Calculated properties

## Ge₂SbGaTe₅ (space group P3m1), +1% (0001) biaxial strain, out-of-plane dimension fixed
rev-vdW-DF2 results
calculated band gap Eg: 0.0 eV

## CsLuSeTe (space group Pmm2)
PBE+D3 results
calculated band gap Eg: 1.5 eV

## B2 ruthenium aluminide, +1.2% isotropic strain within the (001) plane
WC results
calculated band gap Eg: 0.0 eV
measured: unstrained RuAl (Pm-3m): band gap 0 eV (metallic, no gap)

## AlGaCdS4, sheet, on the lattice of AlGaMgS4
WC results
calculated band gap Eg: 0.0 eV

## Hf₃ZrS₈ (space group C2/m), ε_[001] = +3%, uniaxial
HSE06@PBE results
calculated band gap Eg: 1.7 eV

## TiMoN₂ (space group Pmm2), at the lattice parameters of CrMoN₂
DFT (LDA) results
calculated band gap Eg: 0.0 eV

## MnSb₂Se₄ (space group C2/m), AFM stacking of FM (001) layers
DFT (LDA) results
remark: doubtful: the gap is so narrow that the bands may be crossed or inverted
calculated band gap Eg: 0.1 eV
measured: MnSb2Se4 (C2/m): band gap 0.31 eV (powder, infrared diffuse reflectance)

## CaZnTe₂ (space group R-3m)
DFT-PBEsol results
calculated band gap Eg: 0.3 eV

## Ge₂SSe, two-dimensional crystal, in-plane uniaxial ε = +0.5%, ⊥ shortest lattice translation
DFT-PBE results
calculated band gap Eg: 1.1 eV

## RbGaO₂ (space group Fd-3m), external pressure of 5 GPa
DFT-PBEsol results
calculated band gap Eg: 2.9 eV

## La₂PbS₄ (space group I-42d), ε_[110] = +3%, uniaxial
DFT-PBE results
calculated band gap Eg: 2.1 eV

## HAsTe₃ (space group R-3)
DFT-r2SCAN results
calculated band gap Eg: 0.0 eV

## W3MoS2Se6 (space group P3m1), +2.4% uniaxial strain along [11-20]
HSE06@PBE results
calculated band gap Eg: 1.1 eV

## MgCdZn₂O₄ (space group P3m1)
PBE+D3(BJ) results
calculated band gap Eg: 0.5 eV

## Mg2AsBr (space group R-3m), +1% biaxial strain in the (10-10) plane
HSE06@PBE results
calculated band gap Eg: 1.3 eV

## W3MoS4Te4 (space group Pm), +3% uniaxial strain along [010], other dimensions held
DFT-PBEsol results
calculated band gap Eg: 0.0 eV